According to r²SCANh, Sr16Rh8Ta7NbO48 (space group No. 87) has a calculated band gap of 2.54 eV. At the HSE level, Zn2TaN3 (space group No. 36) shows a minimum vertical separation between the two lowest conduction bands near the CBM (HSE06, up to 5 eV) of 0.31 eV. According to r²SCAN, the (110) face of Sr8GaAl11O24Se2 (space group No. 81) (remark: may be polar) has an E_surf of 1.32 J m-2. At the r²SCAN level, Sr2Ca2Bi2O (space group No. 139) shows a bulk modulus B of 45 GPa. At the HSEsol level, PbCd16Zn15Se32 (space group I-4m2) shows a calculated density of 5.63 g/cm3 and an energy above the convex hull of competing phases of 27 meV per atom. At the derived from r²SCAN, and from the RPA on the lowest face (on RPBE's orbitals, with r²SCAN's relaxation) level, KCl shows a Griffith fracture toughness (RPA) of 0.0975 MPa √m. At the r²SCAN level, the (130) face of Na2ReO3 (space group No. 12) (remark: perhaps lowered by a distortion) shows an E_surf of 0.86 J m-2. According to r²SCAN, Dy3Y2S7 (space group C2/m) (remark: 4f levels left out) has a calculated band gap of 0.00 eV. According to r²SCAN+U, zircon-type LuCrO4 has an average volume per atom of 12.6 Å3/atom. Experiment gives LuCrO4 (I41/amd) a volume of 12.76 Å³/atom (diffraction). At the RPBE level, the (100) surface of Cd5TeS4 (space group I-4m2) (remark: relaxed again to a volume 9% larger than its try's) shows an energy of carbon adsorption with the revised Perdew–Burke–Ernzerhof (RPBE) functional of 5.02 eV. According to r²SCAN, ZrP2 (space group No. 62) has a bulk modulus B of 131 GPa. At the r²SCAN level, Cs3AuGe4 (space group No. 59) shows an average volume per atom of 36.8 Å3/atom. In the lab, it shows a volume of 35.69 Å³/atom (diffraction).